Calculated properties

When LiBC2N4 (I-42d, #122) is calculated with r²SCAN+rVV10, the computed E_gap is 4.2 eV.
We ran r²SCAN+U on NiMnAl2O6 (R3, #146) and found that its shear modulus G is 136.9 GPa and its elastic modulus (E) is 344 GPa.
We ran r²SCAN+U on Mn2TeO6 (P21212, #18) and found that its volume is 11 A^3/atom.
When TlCrOF2 (P4/mmm) is calculated with r2SCAN, the formation energy is -2.2 eV per atom.
When γ-germanium(IV) nitride (Fd-3m, #227) is calculated with DD-r²SCANH with spin-orbit coupling, the computed E_gap is 3.8 eV.
We ran r2SCAN on BeW3N6 (R3m, #160) and found that its formation energy is -0.5 eV per atom.
When Mg3Au (P63/mmc, #194) is calculated with r2SCAN, the density is 5.60 g/cm3, the ΔE vs. competing phases is 19 meV per atom, the cohesive energy is 2.55 eV per atom and the Fermi-level density of states is 0.27 per eV per atom.
We ran r²SCAN+U on chromium antimonate (I41md, #109) and found that its energy advantage of parallel spin alignment over the best alternative arrangement is -9 meV per magnetic atom.
We ran PBE on CrMoO4 (C2/m, #12) and found that its total magnetic moment per atom is 0.0 μB per atom.
We ran r²SCAN0 on LiBaAlF6 (F-43m, #216) and found that its formation energy is -3.9 eV per atom.
We ran r2SCAN on ThIrIn (Pnma, #62) and found that its shear modulus G is 39 GPa and its elastic modulus (E) is 107 GPa.
When Sr2CoN2 (I4/mmm, #139) is calculated with r²SCAN+rVV10, the density is 4.75 g/cm3, the ΔE vs. competing phases is -9 meV per atom and the cohesive energy is 4.42 eV per atom.
We ran HSE06 on Li2TcCl6 (C2/m, #12) and found that its computed smallest direct gap is 3.31 eV.
We ran r²SCAN+U on Mn ferrite (Cm, #8) and found that its density is 4.96 g/cm3 and its ΔE vs. competing phases is 42 meV per atom. Experimentally, MnFe2O4 (spinel, Fd-3m) has a density of 5 g/cm³ (293 K).
When Li4Cu2S3 (P-1, #2) is calculated with r2SCAN, the density is 2.84 g/cm3, the ΔE vs. competing phases is 16 meV per atom and the cohesive energy is 3.62 eV per atom.
When CsCoFeO4 (P63, #173) (transition: Curie) is calculated with PBE force theorem, the Curie-Weiss temperature Θ_CW from force-theorem exchange parameters is -2063 K and the force-theorem magnon bandwidth is 466 meV.
We ran GW (G0W0 from r²SCAN) on SnBrF (Pnma, #62) and found that its computed E_gap is 4.3 eV.
We ran r2SCAN on U2WC3 (P-3m1, #164) and found that its largest atomic magnetic moment is 0.95 Bohr magnetons, its magnetization is 0.00 T, its abs(P(E_F)) is 0.0 % and its energy advantage of parallel spin alignment over the best alternative arrangement is -23 meV per magnetic atom.
When Cs4Rb3Fe2F11 (I4/mmm, #139) is calculated with r²SCAN+U, the formation energy is -2.8 eV per atom.
We ran r2SCAN on Mn4FePt5 (P4/m) and found that its volume is 15 A^3/atom.
When SeOCl2 (P-1, #2) is calculated with r²SCAN+D4, the formation energy is -0.6 eV per atom.
We ran PBE on HB2O2 (Fdd2) and found that its formation energy is -1.5 eV per atom.
When LuCd2NbO6 (R-3, #148) is calculated with HSE06, the formation energy is -2.3 eV per atom.
When Li2Fe4O7 (P-1) is calculated with r²SCAN+U, the density is 4.53 g/cm3 and the ΔE vs. competing phases is 59 meV per atom.
When HgCdB4O8 (P-4) is calculated with r2SCAN, the shear modulus G is 85 GPa and the elastic modulus (E) is 223 GPa.
When beryllium metaphosphate (P43212, #96) is calculated with PBE0, the volume is 12 A^3/atom. Experiment gives BeP2O6 (P21/c) a volume of 11.51 Å³/atom (diffraction).
We ran r²SCAN+rVV10 on RbSn2Cl5 (I4/mcm) and found that its lightest principal electron mass is 0.38 mₑ, its electron DOS mass is 1.36 mₑ, its energy separation to the next conduction band at the CBM is 0.30 eV, its minimum energy separation to the next conduction band for states near the CBM is 0.28 eV, its hole effective mass in the lightest direction is 1.71 mₑ and its m_h* along the heaviest direction is 2.22 mₑ.
We ran r2SCAN on CsAsS2 (C2/c, #15) and found that its volume is 35 A^3/atom.
We ran r2SCAN on Co4SiP (P4/mmm, #123) and found that its formation energy is -0.2 eV per atom.
When CaGaSi (I-4m2, #119) is calculated with the learned potential PET-MAD, at its own relaxed structure and not DFT's, the equilibrium volume V_0 from a machine-learned potential is 20.96 A^3/atom, the formation energy predicted by a machine-learning potential is -0.510 eV per atom and the energy relative to competing phases (MLIP) is 35 meV per atom.
We ran r2SCAN on Li3Mn2SnAs (Imma) and found that its total magnetic moment per atom is 0.0 μB per atom.
When AgCoF3 (R-3c) (start: r²SCAN) is calculated with spin-polarised G0W0 from r²SCAN, the energy of the lowest unoccupied d state above the CBM (G0W0 from r2SCAN) is 2.31 eV.